{"formula": "CCl2Eu2N2", "sg": "C2/m, No. 12", "xc": "LDA+U", "maximum atom-resolved spin moment [μ_B]": 6.750}
{"formula": "O4V2Zn", "sg": "I4_1/amd, No. 141", "xc": "r2SCAN", "maximum atom-resolved spin moment [μ_B]": 1.554, "expt.": "ordered moment 0.65 μB (for V, 1.8 K, neutron powder diffraction)"}
{"formula": "CsKMgPb", "sg": "P2_1/m, No. 11", "case": "Li_Mg defect, substitution level 1/8", "xc": "HSE06", "remark": "doubtful: the result may have an error that comes from the set-up or the analysis", "maximum atom-resolved spin moment [μ_B]": 0.158}
{"formula": "Fe2GeHf (110) surface", "sg": "Fm-3m, No. 225", "case": "12.5 Å slab", "xc": "r2SCAN", "remark": "doubtful: the run may have ended in a false, metastable or unconverged electronic or spin state", "maximum atom-resolved spin moment [μ_B]": 2.614}